With r2SCAN, we obtain for orthorhombic FePd [#65] a magnetic moment of 1.72 μB/atom. In the lab, FePd (alloy, Fm-3m) shows a saturation moment per atom of 1.685 μB (magnetic induction).
With r2SCAN, we obtain for Pd3Zn4 [C2/m] a magnetic moment of 0.00 μB/atom.
With r2SCAN+rVV10, we obtain for SbICl2 [P-1] a magnetic moment of 0.00 μB/atom.
Calculations on triclinic K₂PtBr₅ [#2] with r2SCAN yield a magnetic moment of 0.00 μB/atom.